Calculated properties

Ga2AlN3 in Cm, S substituting for N (site 5 of 6), 5.56% S by DFT-PBE => lattice constant a 11.93 angstrom, cell parameter along the b axis 3.229 angstrom, length of lattice vector c 7.680 angstrom, mean distance between the dopant and its 4 nearest neighbours 2.288 angstrom, volume change per atom 4.543 %
Cu2Al3 in P-3m1, neutral C interstitial defect (C_{i}), 30-atom host supercell by AM05 => average DOS within approximately ±0.4 eV of the Fermi level 0.288 states/eV per atom
2H-CdI2, sheet, 1 ML by HSE06@PBE => theoretical lowest direct band-gap energy E_dir 3.549 eV; vs lab value: CdI2 (P63mc): smallest direct gap 3.8 eV (at an unstated temperature, by optical reflectivity, on a single crystal)
LiO4I in I41/a, sheet, thickness of 3 layers by PBE+D3(BJ) => mean NN distance 1.836 angstrom, thickness d from the bottommost to the topmost atom 8.271 angstrom, average interlayer distance d 3.064 angstrom
ZnSnO3 in C2/m, (001) surface, 5.9 Å film by DFT (r2SCAN) => surface energy σ 0.83 J m⁻²
TiTaNbC3 in Pm by DFT (r2SCAN) => average DOS within approximately ±0.4 eV of the Fermi level 0.297 states/eV per atom
strontianite (SrCO3) in Pnma, (001) surface, 4.2 Å film by LAK (remark: doubtful: it includes the strain energy of another functional's geometry) => surface energy σ 0.74 J m⁻²
Cd6Se5Te in P3m1 by DFT-PBEsol => lattice constant a 4.348 angstrom, length of lattice vector c 21.33 angstrom
Sr4MgZnN4 in Cmmm by DFT-PBEsol (remark: doubtful: the gap is so narrow that the bands may be crossed or inverted) => theoretical lowest direct band-gap energy E_dir 0.134 eV
Pt2GeSi (100) surface in Pmn21, 7.3 Å thick layer by DFT (r2SCAN) => average DOS within approximately ±0.2 eV of the Fermi level 0.405 states/eV per atom
SrCdSbF (100) surface in P4/nmm, 8.9 Å thick layer by PBE+D3(BJ) (remark: doubtful: it includes the strain energy of another functional's geometry) => surface energy σ 0.76 J m⁻²
B2 MgAu (110) surface, 6.9 Å thick layer by DFT-PBEsol => surface energy σ 0.97 J m⁻²